First-principles data

At the HSE06 level, tetragonal AlAu2BSe4 in I-4, No. 82 (using the Ag2AlBSe4 cell parameters) shows a calculated bandgap of 1.19 eV.
At the WC level, tetragonal Ru4Si6Y in I-42m, No. 121 (-4.5% uniaxial deformation along [110]) shows a calculated bandgap of 0.00 eV.
At the LDA level, rhombohedral As2S2Se in R-3m, No. 166 shows a hole effective mass m_h* harmonically averaged over directions of 0.545 m₀.
At the PBEsol level, monoclinic Ag2AsMn2S6 in C2, No. 5 shows a density of 5.032 g/cm3 and a mean nearest-neighbour (NN) spacing of 2.370 angstrom.
According to HSE06, orthorhombic Ge5In2Sn3Sr4Zn6 in Fmm2, No. 42 (biaxially strained by -0.75% in the (001) plane) has a strain energy E_s of 0.955 meV/atom and an average in-plane stress (tensile positive) of -0.899 GPa.
According to WC, Ti2Fe2Ir2AlGa in P-4m2 (remark: doubtful: the gap is so narrow that the bands may be crossed or inverted) has a calculated bandgap of 0.05 eV.
According to HSE06+D3, monoclinic C2H6Zn in P2_1/c, No. 14 (remark: doubtful: two programs disagree under rVV10) has a V/N of 10.0 Å3/atom. Experiment gives it a volume of 10.61 Å³/atom (150 K, diffraction).
At the PBEsol level, C40 CrSi2 (+1% uniaxial deformation along [0001], cell otherwise fixed) shows a softest optical mode frequency at q = 0 (negative if unstable) of 204.2 cm⁻¹.